First-principles data

ordered LiCaAs0.5Sb0.5 in P4mm / PBE / ρ 2.649 g/cc / ⟨dNN⟩ 2.713 Å / a 5.067 Å / c 7.098 Å / d_avg (Li site to first-shell neighbours) 2.597 Å
PbBi2TiO6 in R3 / MACE-MPA-0+D3(BJ) (machine-learned potential) (remark: without LO-TO splitting) / maximum zone-center phonon frequency (no LO-TO splitting) 574 cm-1
ScInAlN3 in P3m1, under biaxial strain of -2.25% in the (10-10) plane, other dimensions fixed / PBE / average electron effective mass 0.53 m_0
Dy2Mn3Sb3O14 in C2/m / PBE+U / a 12.54 Å / b 7.343 Å / c 7.245 Å / angle between the a and c axes of the conventional cell 124.6 deg
Ta6O13 in C2/m, +0.8% (001) biaxial strain / rSCAN / calculated band gap 0.0 eV
TaMoS3Te in P3m1 / LDA (VWN) / calculated band gap 0.0 eV
SnGePCl, sheet, biaxially strained in plane by +1.5% / PBE / ionization energy 5.6 eV
Cu3SbS4 in I-43m / r²SCAN / cell volume per atom 18 Å3/atom; vs expt.: Cu3SbS4 (I-42m): volume = 19.55 Å³/atom (diffraction)